DFT results

Within r2SCAN+rVV10, magnesium substituting for cadmium (Mg_{Cd}) in wurtzite CdS (P63mc) (1 in 18) is found to have a computed largest energy gap near the Fermi level of 1.686 eV and a computed HOMO-LUMO gap of 1.686 eV. When undoped CdS (P63mc) is measured, the band gap is 2.42 eV. Within DFT (LDA), the (11-20) facet of hexagonal CdClHO (P63mc) (7.3 Å film) is found to have an ionization potential (IP) of 7.38 eV. Neutral carbon at an interstitial site (C_{i}) in rock-salt LaSe (32-atom cell) was studied in PBE+D3, where its electronic DOS in a window of about ±0.4 eV centered on the Fermi energy equals 0.516 states/eV per atom. The (10-10) surface of MgZnO2 (R-3m) (5.2 Å film) was studied in MACE-MPA-0+D3(BJ) (machine-learned potential), where its specific surface energy equals 2.01 J/m^2. Within revPBE+D3(BJ), the (001) surface of rock-salt InN (Fm-3m) (7.0 Å film) is found to have a work function of 4.10 eV. Within HSE06@PBE, the (110) facet of tetragonal Se2Sn (I-42d) (8.2 Å film) is found to have a CBM depth below vacuum of 4.53 eV. When Se2Sn (P-3m1) is measured, the electron affinity is 5.18 eV (n-type). hexagonal C2NbSi (P63mc) was studied in DFT-r2SCAN, where its electronic DOS in a window of about ±0.4 eV centered on the Fermi energy equals 0.374 states/eV per atom. A neutral P vacancy in Co2P (I4/mmm) (under +1.5% of biaxial strain in the (001) plane, 24-atom cell) was studied in DFT-PBEsol, where its total magnetic moment per cell equals 3.322 μ_B and its highest spin magnetic moment among all atomic sites equals 0.397 μ_B. Within HSE06@PBE, monoclinic H2LiNO3 (P21/c) is found to have a computed direct band gap of 4.757 eV. The (110) facet of orthorhombic CoNiSi2 (Pmc21) (8.2 Å film) was studied in DFT-r2SCAN (remark: doubtful: it includes the strain energy of another functional's geometry), where its specific surface energy equals 1.92 J/m^2. A film with its surfaces parallel to the (111) planes of Al (about 12 Å thick, with Sn for the outermost Al) was studied in DFT-PBE (remark: doubtful: the k-mesh, or the interpolation on it, may be too coarse), where its electronic DOS in a window of about ±0.2 eV centered on the Fermi energy equals 0.430 states/eV per atom. Within DFT-PBE, cubic Cs2F6InSc (Fm-3m) is found to have an a-axis lattice constant of 9.462 Å, a density of 4.231 g/cc, an average nearest-neighbour interatomic distance of 2.370 Å and a mean Cs–neighbor distance (12 nearest neighbors) of 3.361 Å. Hafnium substituting for titanium (Hf_{Ti}) in cubic Ni4TaTi (F-43m) (1 in 4) was studied in DFT-PBE, where its electronic DOS in a window of about ±0.4 eV centered on the Fermi energy equals 1.234 states/eV per atom, its spin polarization near the Fermi level equals 7.28 % and its highest spin magnetic moment among all atomic sites equals 0.266 μ_B. The (010) facet of orthorhombic HfSi4Ti (Amm2) (5.4 Å film) was studied in DFT-PBE, where its specific surface energy equals 2.01 J/m^2. Within DFT-PBE, neutral lithium at an interstitial site (Li_{i}) in trigonal GeMg2O4 (P-3m1) (28-atom cell) is found to have a max. displacement of host atoms of 0.236 Å. Within MACE-MPA-0 (machine-learned potential), the (11-20) facet of rhombohedral Mg5S4Te (R-3m) (3.8 Å film) is found to have a specific surface energy of 0.40 J/m^2. Within r2SCAN+rVV10, orthorhombic SiTi (Cmmm) is found to have an E_f of -0.56 eV/atom. Measurements on SiTi (orthorhombic, Pnma) find a formation enthalpy of -39.2 kcal/mol. MgAgAs-type GePtTi was studied in DFT-PBE, where its a-axis lattice constant equals 5.987 Å, its density equals 9.766 g/cc, its average nearest-neighbour interatomic distance equals 2.593 Å and its minimum distance between any two atoms equals 2.593 Å. Measurements on it find a = 5.935 Å (powder, diffraction). The (010) facet of monoclinic HfO4Zr (Pc) (10.1 Å film) was studied in DFT-PBEsol, where its computed energy band gap equals 3.45 eV. Within revPBE, the (010) facet of monoclinic LiNa2O6Rh3 (C2/m) (4.7 Å film) (remark: doubtful: it includes the strain energy of another functional's geometry) is found to have a specific surface energy of 1.51 J/m^2. Within DFT-PBEsol, epsilon-TiH2 (I4/mmm) (under +1.6% of biaxial strain in the (001) plane) is found to have an a-axis lattice constant of 3.227 Å and a cell length c of 4.052 Å. Experimentally, unstrained TiH2 (ε, face-centred tetragonal, I4/mmm) has a = 4.44 Å (face-centred tetragonal cell, cathodically formed hydride layer). Within WC+SOC, CsScBrCl2 (P4/mmm) is found to have an electronic DOS in a window of about ±0.4 eV centered on the Fermi energy of 0.512 states/eV per atom. CdSn2O3 (Cm) was studied in DFT-PBE, where its a-axis lattice constant equals 10.09 Å, its lattice parameter b equals 5.556 Å, its cell length c equals 8.755 Å, its density equals 5.891 g/cc, its average nearest-neighbour interatomic distance equals 2.200 Å and its interaxial angle β in the conventional cell equals 113.9 degrees. The (11-20) surface of CoCu (P-6m2) (7.4 Å film) was studied in PET-OMat-S (machine-learned potential), where its specific surface energy equals 1.95 J/m^2. AlGa3P2As2 (Pm) was studied in DFT-PBEsol, where its maximum phonon frequency at Γ (simulation cell) equals 428.2 cm⁻¹ and its enthalpy of mixing ΔH_mix from the Pmc21 end members Al2PAs and Ga2PAs equals 3.378 meV per atom. Within DFT-PBEsol, Sr4CuCoN4 (C2/m) is found to have an E_f of -0.58 eV/atom. Within DFT-PBEsol, Cd substituting for Ag (14-fold site) in SrAg4Sb2 (R-3m) (6.25% Cd) is found to have an electronic DOS in a window of about ±0.4 eV centered on the Fermi energy of 0.185 states/eV per atom. A neutral vacant selenium site (Va_{Se}) (site 2 of 3) in trigonal Ga4Se3Te (P3m1) (32-atom cell, from the pure elements) was studied in DFT-PBEsol (remark: doubtful: it includes the strain energy of another functional's geometry), where its formation energy E_f equals 3.03 eV. Within PBE+D3(BJ), monoclinic PtS2Se2Sn (C2/m) is found to have an E_f of -0.41 eV/atom. Within DFT-PBE, the (111) facet of awaruite (FeNi3) (8.2 Å film) is found to have a specific surface energy of 1.99 J/m^2. Within PBE+D3(BJ), a neutral vacant selenium site (Va_{Se}) in 2H-Se2W (24-atom cell, Se-rich) is found to have a formation energy E_f of 3.22 eV. The (10-11) facet of corundum-type In2O3 (4.6 Å film) was studied in DFT-PBE, where its specific surface energy equals 1.03 J/m^2.